Simulation summary

[PBE+D3(BJ)] KCuInS3 (space group Imm2): DOS within ~0.2 eV of E_F = 0.374 states/eV per atom
[WC] aluminum nitride (space group P63/mmc): calculated VBM–CBM gap = 1.78 eV; vs experiment: AlN (2H, P63mc): band gap 6.2 eV (direct)
[PET-OMAD-S (machine-learned potential)] ordered Ge0.25Si0.75O2 (space group C2), uniaxial strain ∥ [001]: -3%: atomic volume = 14.2 Å³ per atom
[r²SCAN] ordered InGa0.5Al0.5Se3 (space group R3), uniaxial strain ∥ [0001]: +1%: atomic volume = 23.5 Å³ per atom
[PBE+U] Mn8Li3O16 (space group P-4m2): max. atomic spin moment m_s = 3.730 μB
[GGA-PBEsol] AgGa (space group Pm-3m): atomic volume = 16.9 Å³ per atom; vs experiment: volume 15.94 Å³/atom (diffraction)
[GGA-PBE] NiPdGeSi (space group Pmn21), +1.6% equibiaxial strain in (001): DOS within ~0.2 eV of E_F = 0.258 states/eV per atom
[DFT-LDA] InYN2 (space group P3m1), in the ScInN2 lattice: calculated VBM–CBM gap = 0.91 eV
[GGA-PBEsol] NiFe2 (space group P-3m1): net magnetization = 1.88 μB/atom
[GFN1-xTB (tight binding)] ordered GaSb0.25As0.75 (space group P-43m): atomic volume = 25.3 Å³ per atom
[GGA-PBE] TiSnBa2O6 (space group P4/mmm): D_calc = 6.414 g/cc, avg. NN distance r_NN = 2.192 Å, a = 4.119 Å, c lattice constant = 8.197 Å, average Ba-site bond length (12 nearest neighbors) = 2.908 Å
[LAK] Si8C7Ge (space group Pm), +2.4% uniaxial strain along [001]: DOS within ~0.4 eV of E_F = 0.062 states/eV per atom
[PET-OMat-S (machine-learned potential)] Al2PN (space group R3m): Voigt–Reuss–Hill shear modulus = 60.21 GPa, aggregate Young's modulus Y (VRH) = 152.8 GPa, elastic stiffness constant C11 = 183.0 GPa, elastic stiffness constant C12 = 52.16 GPa, elastic stiffness constant C13 = 69.38 GPa, elastic stiffness constant C33 = 261.8 GPa
[GGA-PBE] TiAl2PbO6 (space group I-42m): ΔH_f = -2.32 eV per atom
[r²SCAN] Hf2Si3C3Sn2 (space group R3m) (remark: doubtful: it includes the strain energy of another functional's geometry): ΔH_f = 0.38 eV per atom
[r²SCAN] Ga3Au (space group Amm2): DOS within ~0.2 eV of E_F = 0.324 states/eV per atom
[SevenNet-l3i5 (machine-learned potential)] SnPbBi2O6 (space group P4/mmm): lowest q = 0 optical phonon frequency ν_opt (minus sign if imaginary) = -280.2 cm⁻¹
[MACE-MPA-0 (machine-learned potential)] TiGeSi (space group Fdd2), +1.5% uniaxial strain along [010]: energy difference ΔE with respect to the unstrained lattice = 2.973 meV/atom, longitudinal stress in uniaxial tension (+) or compression (−) = 4.186 GPa
[GGA-PBE] Au4Cu (space group R-3m): DOS within ~0.2 eV of E_F = 0.297 states/eV per atom
[r²SCAN] Si7C4Ge3 (space group Cm): DOS within ~0.4 eV of E_F = 0.107 states/eV per atom
[r²SCAN] YGe2SbTe5 (space group P3m1) (remark: doubtful: it includes the strain energy of another functional's geometry): ΔH_f = -0.48 eV per atom
[PET-OMat-S (machine-learned potential)] Pd2CoSi6 (space group Immm): atomic volume = 14.9 Å³ per atom
[PET-OMAD-S (machine-learned potential)] Zr3N (space group R-3c), -0.75% equibiaxial strain in (0001): energy difference ΔE with respect to the unstrained lattice = 1.420 meV/atom, average in-plane normal stress (+ tensile, − compressive) = -1.745 GPa
[GGA-PBE] W3S4Se2, 2D sheet, uniaxial Δa/a_0 = -1.5%, with a the shortest lattice vector (remark: doubtful): VBM depth below vacuum = 5.12 eV